{"formula": "pyrolusite (MnO2)", "xc": "r2SCAN+U+rVV10", "calculated band gap [eV]": 0.75, "experiment": "band gap 0.26 eV (β)"}
{"formula": "orthorhombic AuTe2I", "sg": "Pmma, #51", "xc": "r2SCAN+rVV10", "calculated density [g/cm3]": 7.76, "energy above the convex hull of competing phases [meV atom⁻¹]": -23, "energy of cohesion [eV per atom]": 2.69, "DOS at the Fermi level [per eV per atom]": 0.08}
{"formula": "orthorhombic MnTe2", "sg": "Pnnm, #58", "xc": "r2SCAN+rVV10", "bulk elastic modulus [GPa]": 40, "experiment": "bulk modulus 36 GPa (marcasite)"}
{"formula": "orthorhombic Na2MnSe2", "sg": "Ibam, #72", "case": "transition: Néel", "xc": "r2SCAN linear response, mean field", "T_N^MFA (linear response) [K]": 937}
{"formula": "monoclinic Mn5O8", "sg": "C2/m, #12", "xc": "DFT (r2SCAN)", "largest local moment [μ_B]": 3.96, "saturation magnetisation μ_0M_s [T]": 0.00, "energy advantage of parallel spin alignment over the best alternative arrangement [meV per magnetic atom]": -42, "experiment": "ordered moment 2.4 μB (for Mn, 9 K, neutron powder diffraction)"}
{"formula": "orthorhombic Gd3FeO6", "sg": "Cmc21, #36", "xc": "DFT (PBE)", "largest local moment [μ_B]": 6.79, "saturation magnetisation μ_0M_s [T]": 1.32, "energy advantage of parallel spin alignment over the best alternative arrangement [meV per magnetic atom]": -30}
{"formula": "tetragonal Mn2SeI2", "sg": "I-4m2, #119", "xc": "DFT (r2SCAN)", "net magnetic moment μ [Bohr magnetons per atom]": 0.00}
{"formula": "orthorhombic LaCuS2", "sg": "Pnma, #62", "xc": "DFT (PBE)", "formation energy [eV per atom]": -1.42}
{"formula": "tetragonal AgF2", "sg": "I4/mcm, #140", "xc": "hybrid DFT (HSE06)", "mean atomic volume [Å³/atom]": 15.1, "experiment": "AgF2 (Pbca): volume 13.80 Å³/atom (diffraction)"}
{"formula": "monoclinic RaPtI6", "sg": "C2/c, #15", "xc": "r2SCAN+rVV10", "mean atomic volume [Å³/atom]": 37.2}
{"formula": "triclinic Li3Co2(PO4)(P2O7)", "sg": "P1, #1", "case": "element: Li", "xc": "r2SCAN+U", "average Li binding energy [eV per atom]": 4.73, "average open-circuit voltage (OCV) for full lithium removal [V]": 4.73, "volume expansion on Li insertion, relative to the empty host [%]": 7.6, "decomposition energy after full lithium extraction (negative if stable) [meV atom⁻¹]": 99, "specific energy as a positive electrode material in lithium cells [Wh/kg]": 933}
{"formula": "cubic BiPa4Te3", "sg": "Im-3m, #229", "case": "no spin", "xc": "DFT (r2SCAN)", "formation energy [eV per atom]": -0.56}